First-principles data

compound, symmetry, system, theory, remark, largest on-site spin moment [μ_B], measured
tetragonal H6AsNO4, I-42d, "tungsten replacing arsenic (WAs), 1 out of 4", HSE06, doubtful: the cell's symmetry or starting geometry may have kept it from a lower structure, 0.158, -
trigonal Ba2NiF6, P-3m1, -, LDA+U, -, 1.725, "Ba2NiF6 (tetragonal, I4/mmm): ordered moment = 1.9 μB (for Ni, 4.2 K)"
monoclinic NiSiO3, C2/c, "(0 0 1) facet, film thickness 4.9 Å", optB88-vdW, -, 1.637, -
triclinic CuHgF5, P-1, -, LDA, "doubtful: the run may have ended in a false, metastable or unconverged electronic or spin state", 0.000, -
CsVS3, -, "(100) slab, roughly 10 angstroms thick, using the ordered phase's crystallographic axes, outermost sulfur atoms replaced by oxygen", HSE06, -, 1.300, -
monoclinic PbMn2I6, C2/m, -, LDA, -, 4.751, -
Er2Si2O7, C2/m, -, HISS, -, 2.965, "ordered moment = 6.61 μB (for Er, at 0.32 K, by neutron diffraction, on a powder)"
tetragonal SrCuF4, I4/mcm, -, TASK, -, 0.760, -